{"formula": "RbRuF6", "sg": "R-3m", "xc": "DFT-PBEsol", "remark": "without LO-TO splitting", "top optical phonon [cm-1]": 640}
{"formula": "trigonal ScAgTe2", "sg": "P-3m1", "xc": "evGW@r²SCAN", "calculated smallest direct gap [eV]": 2.132}
{"formula": "rhombohedral ordered InP0.2Sb0.8", "sg": "R3m", "case": "biaxially strained by +1.5% in the (0001) plane", "xc": "MACE-MPA-0 (machine-learned potential)", "volume [Å³/atom]": 34.7}
{"formula": "tetragonal Cd2PtAg", "sg": "P4/mmm", "case": "constrained to the Mg2PtAg lattice", "xc": "DFT-r2SCAN", "mean distance to the nearest neighbour [Å]": 2.790, "mean distance from the Cd site to its 13 nearest neighbours [Å]": 2.940}
{"formula": "delafossite CuFeO2", "sg": "R-3m", "xc": "BEEF-vdW", "lowest optical phonon at the zone centre (negative if imaginary) [cm⁻¹]": 110.7}
{"formula": "Ti2VSi3", "sg": "Amm2", "case": "-0.8% biaxial strain in the (100) plane", "xc": "WC", "density of states within about 0.2 eV of the Fermi level [states/eV per atom]": 0.631}
{"formula": "SrAu2Ga", "sg": "R-3m", "xc": "DFT (LDA)", "energy of formation [eV/atom]": -0.60}
{"formula": "cubic SrIn2O4", "sg": "Fd-3m", "xc": "DFT (LDA)", "remark": "doubtful: it includes the strain energy of another functional's geometry", "energy of formation [eV/atom]": -2.28}
{"formula": "tetragonal Ba2ZnO2ClBr", "sg": "I4mm", "xc": "DFT-HSE06", "calculated band gap [eV]": 2.83}
{"formula": "Ruddlesden-Popper Sr2TiO4", "sg": "I4/mmm", "case": "biaxially strained by +1.5% in the (110) plane", "experimental value": "Sr2TiO4 (I4/mmm): thermal conductivity = 2.9 W/(m K) (film, 200 nm, along c, 295 K, time-domain thermoreflectance)", "xc": "DFT-r2SCAN", "lowest optical phonon at the zone centre (negative if imaginary) [cm⁻¹]": 104.0, "mean lattice thermal conductivity at 300 K [W/(m K)]": 5.376, "lattice thermal conductivity across the c axis at 300 K [W/(m K)]": 6.056, "lattice thermal conductivity along the c axis at 300 K [W/(m K)]": 4.014, "mean lattice thermal conductivity at 300 K with a single isotope of each element [W/(m K)]": 5.393}
{"formula": "monoclinic Ca2HfTaSb4", "sg": "P2/m", "xc": "MACE-MPA-0 (machine-learned potential)", "volume [Å³/atom]": 27.0}
{"formula": "triclinic Sn3Pb5O12", "sg": "P1", "case": "biaxially strained by -0.5% in the (001) plane", "xc": "DFT-r2SCAN", "remark": "doubtful: the cell may not be fully relaxed", "static permittivity": 23.7}
{"formula": "triclinic AgAlCOCl4", "sg": "P-1", "xc": "rVV10", "volume [Å³/atom]": 23.9}
{"formula": "rhombohedral CaMgSe2", "sg": "R-3m", "xc": "MGGAC", "mean electron mass [m_e]": 0.44}
{"formula": "trigonal BaMgAu2Al2", "sg": "P-3m1", "xc": "DFT-r2SCAN", "lowest optical phonon at the zone centre (negative if imaginary) [cm⁻¹]": 58.22}
{"formula": "monoclinic ordered Zn0.4Hg0.6S0.2Te0.8", "sg": "Cm", "xc": "DFT-r2SCAN", "mean distance from Zn to its 4 nearest neighbours [Å]": 2.622}